Al1 Ca1 Cu1 (space group P4/nmm, no. 129), on the lattice of CaPtAl by PBEsol → density of states within about 0.2 eV of the Fermi level 0.523 states/eV per atom, Drude plasma energy (mean over directions) 5.370 eV, Drude plasma energy (in the basal plane) 6.225 eV, Drude plasma energy (along c) 3.006 eV, resistivity times mean free path, ρλ (mean over directions) 11.80 10⁻¹⁶ Ω m², resistivity times mean free path, ρλ (in the basal plane) 8.993 10⁻¹⁶ Ω m²
Fe1 Li1 O6 Zr2 (space group R3, no. 146) by r2SCAN (remark: doubtful) → hole mass (harmonic mean over directions) 2.823 m_e
Mo2 N3 Ti2 (space group I4/mmm, no. 139) by r2SCAN → resistivity at 300 K 24.3 μΩ cm
Al2 W1 Zn1 (space group I-4m2, no. 119) by PBEsol → lowest optical phonon at the zone centre (negative if imaginary) 136.5 cm⁻¹
Br3 Cl1 Cs1 O1 Ta1 (space group P1, no. 1) by HSE06 → calculated band gap 3.48 eV
MgRhPdZn (space group F-43m) by r2SCAN → volume 14.2 Å³/atom
Ag2 Hg2 P2 S5 Se3 (space group P1, no. 1) by r2SCAN → formation energy -0.26 eV/atom
Ba2 C2 Te1 (space group C2/m, no. 12) by MACE-MPA-0 (machine-learned potential) (remark: doubtful: it relaxed to a cell whose proportions differ from the given one's by over 8%) → volume 31.0 Å³/atom
Al6 As7 Ga1 (space group R3m, no. 160) by r2SCAN → hole mass (harmonic mean over directions) 0.261 m_e
Ca3 Na3 P2 Sb1 (space group P-62m, no. 189) by DD-RSH-CAM → calculated band gap 1.45 eV
In1 P1 S4 (space group I222, no. 23) by rev-vdW-DF2 → volume 25.5 Å³/atom [measured: In1 P1 S4 (I-4): volume = 23.87 Å³/atom (diffraction)]
Al2AsSb (space group P3m1), -0.5% biaxial strain in the (0001) plane by r2SCAN → lattice constant a 4.159 Å, lattice constant c 6.917 Å, density 4.017 g/cm³, mean distance to the nearest neighbour 2.517 Å, shortest distance from Al to its first shell of neighbours 2.471 Å, longest distance from Al to its first shell of neighbours 2.672 Å
InGa2B2P5 (space group R3m) by PET-OMAD-S (machine-learned potential) → formation energy -0.07 eV/atom
O1 P1 Sc1 Se2 Te1 (space group P1, no. 1) by r2SCAN (remark: doubtful) → mean electronic relative permittivity 7.058, long-wavelength refractive index (mean over directions) 2.657
La1 Pt2 Sn2 (space group I4/mmm, no. 139) by MACE-MPA-0 (machine-learned potential) → volume 23.5 Å³/atom
barium oxide (space group P63/mmc, no. 194), started as wurtzite by rMGGAC → calculated band gap 2.82 eV [measured: BaO (Fm-3m): band gap = 4.2 eV (single crystal)]
N4 Nb2 Ru1 Ti1 (space group P-3m1, no. 164) by r2SCAN → formation energy -0.92 eV/atom
HfTaNb2N4 (space group P4mm) by r2SCAN → density of states within about 0.2 eV of the Fermi level 0.407 states/eV per atom
Cd1 Hg1 S4 Zn2 (space group P-42m, no. 111) by DD-RSH-CAM → calculated smallest direct gap 2.429 eV
Ba1 Ga2 Pt1 (space group R-3m, no. 166) by HSE12s → calculated band gap 0.00 eV
MgPtO3 (space group Cmcm) by LDA (remark: without LO-TO splitting) → highest zone-center phonon 727 cm-1
Pt1 Rh2 Ti3 (space group P4/mmm, no. 123) by r2SCAN → formation energy -0.84 eV/atom
Cd1 Na2 Se4 Si1 (space group I-42m, no. 121) by PBEsol+D4 → elastic constant C13 17.35 GPa, elastic constant C33 90.86 GPa, elastic constant C44 11.67 GPa, Poisson's ratio (Hill average) 0.309, longitudinal speed of sound in a polycrystal 3.354 km/s, transverse speed of sound in a polycrystal 1.762 km/s
Ba2SrPbS4 (space group P2/m) by AM05 (remark: doubtful: it includes the strain energy of another functional's geometry) → formation energy -1.67 eV/atom
P1 Pd5 Ti1 (space group P4/mmm, no. 123) by HSE06 → density of states within about 0.2 eV of the Fermi level 0.367 states/eV per atom, shear modulus (Hill average) 55.41 GPa, Young's modulus (Hill average) 151.5 GPa, elastic constant C11 235.2 GPa, elastic constant C12 195.3 GPa, elastic constant C13 140.8 GPa
ZnC4H4S4 (space group C2, no. 5) by PBEsol (remark: without LO-TO splitting) → highest zone-center phonon 2970 cm-1
Cd5Ag (space group P4/mmm) by MACE-MPA-0 (machine-learned potential) → volume 21.4 Å³/atom
Al2 As4 In5 P3 (space group R3m, no. 160) by r2SCAN (remark: without LO-TO splitting) → highest zone-center phonon 435 cm-1
lanthanum disulfide (space group C2/m, no. 12) by PBEsol → volume 24.9 Å³/atom [measured: LaS2 (Pnma): volume = 22.93 Å³/atom (diffraction)]
Bi2 Cs1 K1 O4 (space group C2, no. 5) by r2SCAN+D3(BJ) → static dielectric constant 14.5
Ca1 Cd1 Se7 Zn5 (space group R3m, no. 160) by LDA → hole mass (harmonic mean over directions) 0.392 m_e
Ag2 H1 P1 S4 (space group P1, no. 1) by PET-MAD-S 1.6 (machine-learned potential) → shear modulus (Hill average) 10.31 GPa, Young's modulus (Hill average) 27.05 GPa, Poisson's ratio (Hill average) 0.312, longitudinal speed of sound in a polycrystal 3.124 km/s, transverse speed of sound in a polycrystal 1.634 km/s, elastic Debye temperature 199.8 K